Simulation summary

CuCd2GaS4 (No. 8)
functional: DFT-r2SCAN
calculated energy gap: 0.3 eV

SnSSe (No. 216), (110) surface, 9.4 Å film
functional: HISS
calculated energy gap: 1.6 eV
observed: SnSSe (alloy, P-3m1): band gap = 1.59 eV (nanostructure, diffuse reflectance)

Li2O (P42/mnm), (001) surface, 4.6 Å film
functional: evGW0@PBEsol
remark: doubtful
calculated energy gap: 5.7 eV
observed: bulk Li2O (Fm-3m): band gap = 8.0 eV

Ti2CrRh (No. 123), (110) surface, 8.5 Å film
functional: DFT-PBEsol
calculated energy gap: 0.0 eV

Fe2Pd8Ag, slab model of the (100) surface, about 13 Å thick (on the ordered crystal's own axes), with Mn for the outermost Fe
functional: DFT-HSE06
calculated energy gap: 0.0 eV

CsIF6 (No. 148), (11-20) surface, 12.2 Å film
functional: HISS
calculated energy gap: 5.8 eV

Ca4YIn5 (No. 123), (110) surface, 8.0 Å film
functional: DFT-HSE06
calculated energy gap: 0.0 eV

Sr3Au2Ga4 (No. 12), (010) surface, 6.7 Å film
functional: HSEsol
calculated energy gap: 0.0 eV

BaCaBiBr (No. 166), (10-11) surface, 4.5 Å film
functional: DFT-HSE06
calculated energy gap: 2.0 eV

Ag2ZrCl6 (No. 148), (0001) surface, 11.7 Å film
functional: HSE12s
calculated energy gap: 4.2 eV

zinc-blende GeC
functional: GW (G0W0@PBE)
calculated energy gap: 2.2 eV

ZrIr2 (No. 141), (001) surface, 18.5 Å film
functional: DFT-r2SCAN
calculated energy gap: 0.0 eV
observed: bulk ZrIr2 (Fd-3m): band gap = 0 eV (a metal, no gap)

Cu2RhSe4 (No. 10), (001) surface, 17.1 Å film
functional: PBEsol+DMFT
calculated energy gap: 0.0 eV

Mg6Ga5Al (No. 71), (001) surface, 12.8 Å film
functional: DFT-HSE06
calculated energy gap: 0.0 eV

NaBGeO4 (No. 82), (100) surface, 12.1 Å film
functional: DFT-r2SCAN
calculated energy gap: 2.8 eV

ZnVO3 (No. 62), (001) surface, 5.0 Å film
functional: AM05
calculated energy gap: 0.0 eV